formula  symmetry  method  volume [Å³ per atom]  experimental value
KNa$_5$P$_2$  P$\bar{6}$m2, #187  SevenNet-0 (machine-learned potential)  26  -
ZrRhSb  F-43m  GAM  21  -
Fe3RuAl12  Amm2  HSE06 hybrid DFT  16  -
EuCo$_2$P$_2$  I4/mmm, #139  DFT (PBEsol)  14  -
SiTe  P$\bar{3}$m1, #164  rVV10  27  -
Pb$_4$SnSe$_3$TeS  Pm, #6  DFT (PBEsol)  29  -
CdHgSe$_2$  Cm, #8  SevenNet-0+D3(BJ) (machine-learned potential)  29  -
CoPd$_2$Ni$_5$  C2/m, #12  DFT (PBEsol)  12  -
Pd$_3$PtGe$_2$  C2/c, #15  SevenNet-0 (machine-learned potential)  16  -
LiCuRuBr$_6$  R3, #146  DFT-LDA  22  -
BaSrNCl  R3m, #160  r2SCAN meta-GGA  25  -
RbLiBr$_2$  Immm, #71  HSE06 hybrid DFT  32  RbLiBr2 (Cmcm): volume = 31.56 Å³/atom (diffraction)
Hf$_2$Te$_3$  P2$_1$/m, #11  r2SCAN meta-GGA  28  -
ZnGa2Po4  I-42m  PET-MAD-S 1.6 (machine-learned potential)  33  -
SrPt$_2$Ge  P6$_3$/mmc, #194  r2SCAN meta-GGA  22  -
RuBiAs  P2$_1$/c, #14  PET-MAD-S 1.6 (machine-learned potential)  21  -